First-principles data

In the lab, unstrained InGaO3 (P63/mmc) shows a volume of 11.42 Å³/atom (diffraction). DFT (r2SCAN) predicts that InGaO3 [Cm] (+1.6% uniaxial strain along [001]) has a volume of 12.0 A^3/atom.
In the lab, MnTe2 (Pa-3) shows a volume of 27.89 Å³/atom (diffraction). PET-OMat-S (machine-learned potential) gives manganese ditelluride (MnTe2) [Pa-3] a volume of 21.4 A^3/atom.
DFT-PBE predicts that LaLuNi2O6 [Imm2] (spins ferromagnetic) (remark: doubtful) has a volume of 11.2 A^3/atom.
DFT (LDA) gives ordered In0.5Ga0.5Se0.5Te0.5 [Cm] a volume of 25.7 A^3/atom.
DFT (r2SCAN) gives Hf3SnO8 [C222] a volume of 13.8 A^3/atom.
DFT-PBE gives Y2Sc3InN6 [Cm] a volume of 12.9 A^3/atom.
DFT-PBE gives TiV2W3N6 [Imm2] a volume of 9.7 A^3/atom.
PET-OMAD-S (machine-learned potential) gives Cd2TiSnO6 [R3] (+2% biaxial strain in the (0001) plane) a volume of 12.6 A^3/atom.
Stillinger-Weber (force field) predicts that ordered Cd0.2Hg0.8Te [I-4m2] (+0.75% biaxial strain in the (100) plane) has a volume of 34.0 A^3/atom.
AM05 gives Sr2HfSnO6 [C2/m] (+2% biaxial strain in the (001) plane) a volume of 13.8 A^3/atom.
PET-OMat-S (machine-learned potential) gives ordered Al0.5In0.5N [Pm] a volume of 10.8 A^3/atom.
In experiments on TiO2 (P42/mnm), the volume is 10.39 Å³/atom (300 K, diffraction). DFT-PBE predicts that fluorite titanium dioxide [Fm-3m] has a volume of 9.4 A^3/atom.
In experiments on TlI (Pm-3m), the volume is 36.99 Å³/atom (diffraction). DFT (LDA) gives rock-salt thallium iodide a volume of 39.2 A^3/atom.
When SiO2 (P41212) at ambient pressure is measured, the volume is 14.27 Å³/atom (diffraction). PET-OMat-S (machine-learned potential) gives low cristobalite (silica) (at 3 GPa) a volume of 13.1 A^3/atom.
r²SCAN+rVV10 predicts that GeSiC2 [P-6m2] has a volume of 15.2 A^3/atom.
DFT-PBE predicts that Fe2CoPd [Cmmm] has a volume of 12.7 A^3/atom.